Calculated properties

At the r2SCANh level, zirconium trichloride [P6<sub>3</sub>/mcm] shows a calculated electronic band gap of 1.2 eV.
When AlI3 (P21/c) is measured, the formation enthalpy is -315 kJ/mol (298 K). At the DFT (r2SCAN) level, aluminium iodide [P2<sub>1</sub>/c] shows a formation energy of -0.8 eV per atom.
Experiment gives Er (P63/mmc) an ordered moment of 9 μB (hcp, for Er, neutron diffraction). At the revPBE+D3 level, Er [P63/mmc] (remark: 4f moments left out) shows a spin magnetic moment μ<sub>S</sub> on the erbium atom of 0.00 μ_B.
At the DFT (PBE) level, B20 PtAl [P213] shows a volume of 15 Å^3/atom.
Measurements on TmTe (Fm-3m) find a = 6.049 Å (diffraction). At the r2SCAN0 level, NaCl-type thulium monotelluride (4f electrons in the valence) shows a unit-cell edge length a of 6.397 Å.
When ZnSb2O6 (P42/mnm) is measured, the band gap is 3.31 eV (single crystal, 295 K, UV-vis absorption edge). According to G0W0 from r2SCAN, ordoñezite (zinc antimonate) (on the r2SCAN structure) has a calculated min. direct gap of 3.25 eV.
When NaOsO3 (Pnma) is measured, the ordered moment is 1 μB (for Os, by neutrons and x-rays). According to rev-vdW-DF2, NaOsO<sub>3</sub> [Pnma] has a spin magnetic moment μ<sub>S</sub> on the osmium atom of 0.70 μ_B.
Experiment gives MgS (Fm-3m) a bulk modulus of 78.9 GPa (powder, high-pressure equation of state). According to OFR2, rock-salt magnesium sulfide has a bulk modulus K of 82 GPa.